Relaxed structures from a DFT study of Zn on Si's site in SiO2 (P3221)

They can include metastable forms and reference structures, such as a clean host or a free molecule. Learned potentials proposed many of the starting structures, and made any amorphous part.

A periodic cell (O48Si23Zn, charge +2, atomic moments summing to 1.7 μB), relaxed in r2SCAN with forces of up to 0.73 eV/Å left:
72
Lattice="-4.9196 -8.521 0 -9.8392 0 0 0 0 -10.8317" pbc="T T T"
Si -13.453 -6.266 -10.829
Si -10.979 -2.005 -10.789
O -11.96 -5.951 -10.321
O -6.951 -6.029 -10.214
O -9.493 -1.723 -10.191
O -4.575 -1.747 -10.244
O -7.011 -2.54 -9.766
O -9.439 -6.612 -9.712
O -2.113 -2.404 -9.554
O -4.517 -6.644 -9.542
Si -10.965 -6.51 -9.189
Si -8.485 -2.425 -9.181
Si -6.004 -6.423 -8.97
Si -3.619 -2.206 -9.032
O -11.335 -8.016 -8.73
O -9.051 -3.728 -8.47
O -6.536 -7.8 -8.29
O -4.15 -3.526 -8.295
O -10.955 -5.478 -7.92
O -3.653 -0.977 -7.919
O -5.998 -5.302 -7.797
O -8.556 -1.391 -7.74
O -8.254 -0.154 -7.561
Si -10.038 -4.307 -7.303
Si -7.5 -8.472 -7.216
Zn -10.357 -8.448 -7.19
Si -5.143 -4.097 -7.153
O -10.936 -3.116 -6.687
O -8.604 -7.427 -6.571
O -6.119 -2.935 -6.603
O -9.1 -4.884 -6.118
O -1.762 -0.667 -6.052
O -4.232 -4.583 -5.886
O -6.562 -0.448 -5.81
Si -11.022 -2.061 -5.466
Si -8.665 -6.243 -5.403
Si -6.193 -1.914 -5.321
O -7.202 -6.099 -4.768
O -9.602 -1.768 -4.794
O -4.691 -1.84 -4.681
O -12.111 -5.63 -4.463
Si -3.809 -5.241 -4.516
O -9.73 -6.742 -4.315
O -2.206 -2.634 -4.335
O -7.166 -2.55 -4.208
O -4.714 -6.488 -4.09
Si -8.636 -2.283 -3.604
Si -3.612 -2.337 -3.638
Si -11.093 -6.477 -3.501
Si -6.247 -6.543 -3.549
O -4.154 -3.973 -3.238
O -6.659 -7.995 -3.005
O -11.728 -7.865 -3.02
O -9.213 -3.67 -3.022
O -6.263 -5.408 -2.379
O -3.49 -1.361 -2.368
O -8.579 -1.194 -2.411
O -10.848 -5.546 -2.21
Si -5.176 -4.365 -1.835
Si -2.621 -0.091 -1.786
Si -7.647 -0.02 -1.818
Si -9.954 -4.294 -1.735
O -5.859 -3.018 -1.329
O -8.431 -7.414 -1.173
O -13.503 -7.447 -1.093
O -10.912 -3.198 -1.033
O -4.178 -4.927 -0.729
O -8.837 -4.809 -0.687
O -6.602 -0.609 -0.728
O -1.652 -0.645 -0.632
Si -8.408 -6.231 -0.051
Si -6.015 -1.954 -0.101

A periodic cell (O48Si23Zn, charge +1, atomic moments summing to 0.8 μB), relaxed in r2SCAN with forces of up to 0.16 eV/Å left:
72
Lattice="-4.9196 -8.521 0 -9.8392 0 0 0 0 -10.8317" pbc="T T T"
Si -13.441 -6.251 -10.816
O -11.935 -6.07 -10.239
O -6.995 -5.971 -10.194
O -9.538 -1.837 -10.208
O -4.65 -1.728 -10.183
O -9.438 -6.709 -9.664
O -7.084 -2.593 -9.669
O -2.181 -2.521 -9.711
O -4.55 -6.693 -9.581
Si -10.925 -6.575 -9.083
Si -8.578 -2.511 -9.109
Si -6.036 -6.459 -8.984
Si -3.622 -2.233 -9.043
O -11.458 -8.054 -8.631
O -9.112 -3.89 -8.484
O -6.55 -7.855 -8.364
O -4.147 -3.609 -8.387
O -8.773 -1.416 -7.877
O -3.509 -1.117 -7.891
O -10.976 -5.573 -7.808
O -6.013 -5.333 -7.813
Zn -12.623 -8.517 -7.222
Si -7.485 -8.519 -7.223
Si -10.036 -4.383 -7.226
Si -5.114 -4.138 -7.214
O -8.428 -7.403 -6.553
O -13.717 -7.102 -6.563
O -10.932 -3.185 -6.631
O -6.048 -2.952 -6.631
O -9.073 -4.917 -6.054
O -1.623 -0.661 -6.088
O -4.174 -4.643 -5.969
O -6.531 -0.451 -5.852
Si -10.961 -2.058 -5.459
Si -8.543 -6.29 -5.396
Si -6.023 -1.918 -5.374
Si -3.66 -6.015 -5.319
O -9.482 -1.825 -4.852
O -12.005 -5.946 -4.763
O -4.539 -1.786 -4.774
O -7.098 -6.002 -4.734
O -9.565 -6.797 -4.253
O -2.097 -2.543 -4.262
O -4.617 -6.685 -4.217
O -7.021 -2.46 -4.22
Si -11.009 -6.526 -3.601
Si -6.108 -6.506 -3.573
Si -8.517 -2.272 -3.633
Si -3.549 -2.291 -3.604
O -11.587 -7.884 -2.959
O -6.569 -7.922 -2.981
O -9.021 -3.667 -3.001
O -4.096 -3.675 -2.971
O -8.524 -1.144 -2.471
O -10.901 -5.42 -2.43
O -5.988 -5.406 -2.405
O -3.491 -1.178 -2.429
Si -9.952 -4.268 -1.827
Si -5.038 -4.253 -1.789
Si -7.599 -0.004 -1.802
Si -2.583 -0.002 -1.804
O -8.407 -7.346 -1.174
O -10.9 -3.116 -1.202
O -5.985 -3.103 -1.176
O -13.448 -7.385 -1.136
O -4.102 -4.857 -0.617
O -9.003 -4.843 -0.648
O -6.683 -0.643 -0.628
O -1.644 -0.601 -0.63
Si -8.449 -6.22 -0.013
Si -6.094 -2.005 0
Si -1.183 -2.016 -0.034

A periodic cell (O48Si23Zn, charge +1, net moment 3 μB), relaxed in DD-RSH-CAM with forces of up to 0.12 eV/Å left:
72
Lattice="-4.9196 -8.521 0 -9.8392 0 0 0 0 -10.8317" pbc="T T T"
Si -3.663 -6.286 -10.825
O -12.051 -6.072 -10.172
O -7.07 -5.979 -10.106
O -9.624 -1.878 -10.136
O -4.735 -1.726 -10.114
O -9.517 -6.688 -9.763
O -7.143 -2.579 -9.753
O -2.269 -2.489 -9.773
O -4.642 -6.722 -9.653
Si -8.595 -2.555 -9.167
Si -10.937 -6.468 -9.143
Si -6.045 -6.42 -8.956
Si -3.649 -2.187 -9.043
O -11.432 -8 -8.657
O -9.074 -3.894 -8.488
O -6.542 -7.764 -8.269
O -4.099 -3.514 -8.295
O -3.491 -1.019 -7.975
O -10.897 -5.555 -7.852
O -5.94 -5.255 -7.869
O -8.635 -1.474 -7.874
Zn -12.713 -8.397 -7.168
Si -9.955 -4.413 -7.238
Si -5.049 -4.135 -7.18
Si -2.536 0.001 -7.213
O -13.625 -6.966 -6.662
O -10.818 -3.244 -6.603
O -6.021 -2.965 -6.617
O -8.394 -7.5 -6.439
O -1.615 -0.78 -6.179
O -9.001 -5.007 -6.128
O -4.23 -4.612 -5.898
O -6.486 -0.564 -5.854
Si -10.961 -2.113 -5.477
Si -8.555 -6.335 -5.366
Si -3.712 -6.059 -5.399
Si -6.009 -2.08 -5.306
O -9.54 -1.827 -4.807
O -12.091 -5.954 -4.734
O -4.589 -1.859 -4.687
O -7.181 -6.027 -4.64
O -9.668 -6.773 -4.321
O -2.135 -2.565 -4.334
O -7.116 -2.445 -4.255
O -4.666 -6.594 -4.231
Si -11.072 -6.48 -3.63
Si -6.084 -6.438 -3.561
Si -3.513 -2.296 -3.586
Si -8.57 -2.236 -3.612
O -11.587 -7.825 -2.938
O -6.495 -7.823 -2.899
O -9.047 -3.588 -2.943
O -4.029 -3.613 -2.867
O -10.869 -5.39 -2.485
O -8.486 -1.089 -2.517
O -3.384 -1.116 -2.523
O -5.999 -5.3 -2.446
Si -12.488 -8.509 -1.817
Si -9.941 -4.289 -1.828
Si -5.016 -4.243 -1.786
Si -2.495 0 -1.815
O -13.404 -7.425 -1.096
O -8.32 -7.422 -1.1
O -10.883 -3.214 -1.123
O -5.921 -3.104 -1.148
O -8.969 -4.922 -0.728
O -6.667 -0.68 -0.689
O -1.584 -0.69 -0.706
O -4.135 -4.924 -0.647
Si -8.438 -6.252 -0.031
Si -1.201 -2.068 -0.036
Si -6.108 -2.01 -0.021
